First-principles data

At the r2SCAN+SOC level, La2LiAuIn4 (Amm2) (remark: doubtful: it includes the strain energy of another functional's geometry) shows a formation energy per atom of -0.61 eV/atom.

According to PET-OMat-S (machine-learned potential), Ti2Cr2N3 (I4/mmm) has a lowest ω_opt(Γ) (< 0 if imaginary) of 98.02 cm^-1.

At the DFT-LDA level, sulphur trioxide (P21/c) (+2% uniaxial deformation along [001], cell otherwise fixed) shows a theoretical minimum direct band gap of 5.812 eV.

At the LDA+U level, CeHI2 (R3m) shows a theoretical electronic band gap of 0.00 eV.

At the BEEF-vdW level, Sr2Fe2OSe2F2 (I4/mmm) (ferromagnetic (101) sheets with alternating magnetization) (remark: doubtful: it includes the strain energy of another functional's geometry) shows an energy relative to the ferromagnetically initialized state of 66.45 meV per Fe atom.

According to DFT-LDA, ordered Mg0.4Hg0.6S0.2Se0.8 (R3m) has a volume per atom of 26.9 Å^3/atom.

At the OFR2 level, ordered Ga0.5Al1.5NP (P3m1) (ε_biax = +1.5% in the (11-20) plane) shows an E_strain of 4.942 meV/atom and a mean in-plane stress σ_∥ (positive = tensile) of 3.404 GPa.

At the r²SCAN level, Hf5TiC2N4 (C2/m) (+1% biaxial strain in the (001) plane) shows a volume per atom of 11.7 Å^3/atom.

According to r2SCAN+rVV10, CuSn3O4 (P4mm) has a volume per atom of 16.2 Å^3/atom.

According to HSE, Sc5Ag4Al (P4/mmm) (ε_biax = +1.5% in the (100) plane) has a volume per atom of 20.3 Å^3/atom.

According to GGA-PBEsol, In2ScAl5N8 (Cm) has a static dielectric constant of 10.5.

At the MVS level, RbPbAs (P63mc) shows a harmonic average of the effective mass of holes over crystal directions of 0.487 m0.

According to TM, CuGa3As2Se2 (P-4m2) (remark: doubtful: the gap is so narrow that the bands may be inverted) has a harmonic average of the effective mass of holes over crystal directions of 0.110 m0.

Measurements on C8H20Cu2I2N4S4 (P-1) find a volume of 12.75 Å³/atom (296 K, diffraction). At the r2SCAN+D3(BJ) level, C8H20Cu2I2N4S4 (P-1) shows a volume per atom of 12.1 Å^3/atom.

At the LAK level, MoRh (Cmmm) (in the unit cell of NbRh) shows a density of states within about 0.2 eV of the Fermi energy of 0.863 states/eV per atom and a Fermi-surface average of v_F of 3.658 10⁵ m/s.

At the HSE level, Ba3Hf2S7 (I4/mmm) (+3.6% shear strain between [110] and [001]) shows a mean nearest-neighbor separation of 2.670 angstrom, a minimum first-shell distance around Ba of 3.111 angstrom and a maximum first-shell bond length around barium of 3.551 angstrom.

At the GGA-PBEsol level, AgSbTe (Pnma) shows a volume per atom of 32.0 Å^3/atom.

At the DFT-LDA level, Zr4NbN4 (I4/m) shows a density of states within about 0.2 eV of the Fermi energy of 0.361 states/eV per atom.

At the GGA-PBEsol level, SnSi6C3Ge4 (R3m) shows a volume per atom of 17.0 Å^3/atom.

According to SevenNet-l3i5 (machine-learned potential), CaZnPH (P63mc) has a formation energy per atom of -0.69 eV/atom.

According to PET-OMAD-S (machine-learned potential), Pb5SnSe6 (P-3m1) has a volume per atom of 28.1 Å^3/atom.

According to GGA-PBEsol, ordered Hf0.25Ti1.75BN (Cm) has a formation energy per atom of -1.46 eV/atom.

According to r²SCAN, ordered K1.5Rb1.5H2Cl (C2) has a CBM effective mass of 0.64 m0.

According to SCAN, V2Mn3Co (R-3m) has a density of states within about 0.2 eV of the Fermi energy of 1.073 states/eV per atom.

According to MACE-MPA-0 (machine-learned potential), Sc4Sb2BiP (P-3m1) (remark: without LO-TO splitting) has a top zone-centre optical mode of 275 cm^-1.

According to r²SCAN, Nb3Co8Pt (P3m1) (9 GPa) has a total magnetic moment per atom of 1.05 μ_B/atom.

At the DFT-LDA level, SnReS4 (C2/m) (4 GPa) shows a total magnetic moment per atom of 0.00 μ_B/atom.

At the GGA-PBEsol level, tetragonal lutetium pyrogermanate shows a bulk modulus B of 151 GPa.

According to PBEsol+D3(BJ), C10H12N2O4 (P-1) (remark: doubtful) has a CBM effective mass of 4.08 m0.

According to PET-MAD-S 1.6 (machine-learned potential), Al5N3PAs (Imm2) has a lowest ω_opt(Γ) (< 0 if imaginary) of 90.66 cm^-1.

According to PET-OMAD-S (machine-learned potential), BeHgZnCdS4 (Cm) has a bulk modulus B of 70 GPa.

According to PET-MAD-S 1.6 (machine-learned potential), Cd5HgS3Te3 (Cm) (+1.6% biaxial strain in the (001) plane) has a volume per atom of 30.5 Å^3/atom.